Computed values

Task: estimate the MACE-MPA-0 (machine-learned potential) result for KLi2AuO2 (P1).
Answer: volume per atom 16.0 Å^3/atom

Q: What does DFT (PBEsol) give for ZrNb2CN2 (I4/mmm) (+3% biaxial strain in the (110) plane)?
A: The volume per atom is 11.7 Å^3/atom.

Q: What does revPBE give for orthorhombic HfO₂ (Pbcn)?
A: The volume per atom is 12.6 Å^3/atom.
Measurements on HfO2 (P21/c) find a volume of 11.53 Å³/atom (diffraction).

Q: What does DFT (PBEsol) give for monoclinic FePdAs₂Se₂ (P2₁) (P = 7.5 GPa)?
A: The volume per atom is 15.9 Å^3/atom.